Calculated properties

Compound & Symmetry & System & observed & Theory & Calculated band gap [eV] \\
\hline
Pb2(SeO4)F2 & #15 & - & - & HSE06 & 4.57 \\
ZnSn2Sb2 & P-3m1 & - & - & r2SCAN & 0.00 \\
CsZnH3 & P63/mmc & - & - & r2SCAN & 2.11 \\
RbBaHfTaO6 & #216 & - & - & HSE06 & 4.32 \\
Ruddlesden–Popper Cs2PbI2Cl2 & - & - & optical gap = 3.01 eV (diffuse reflectance) & r2SCAN & 2.82 \\
As2O3 & #7 & - & As2O3 (monoclinic, P21/c): band gap = 4.0 eV & r2SCAN+D4 & 1.07 \\
Ba2NiNbO6 & R-3m & - & - & r2SCAN+U & 2.03 \\
YAgB4S8 & C2 & - & - & HSE06 & 2.90 \\
Li2B4O7 & #110 & - & optical gap = 7.3 eV (absorption edge) & HSE06 & 7.50 \\
Mo2O3(PO4)2 & P-1 & - & - & r2SCAN+U & 2.06 \\
MnBr2 & #164 & - & MnBr2 (P-3m1): band gap = 4.4 eV (film, 1 layer, 1.7 K, scanning tunnelling spectroscopy) & r2SCAN & 3.11 \\
Sr2SiS4 & #40 & start: r²SCAN & Sr2SiS4 (monoclinic P21/m): band gap = 4.35 eV (powder, diffuse reflectance) & GW (G0W0 from r2SCAN) & 5.21 \\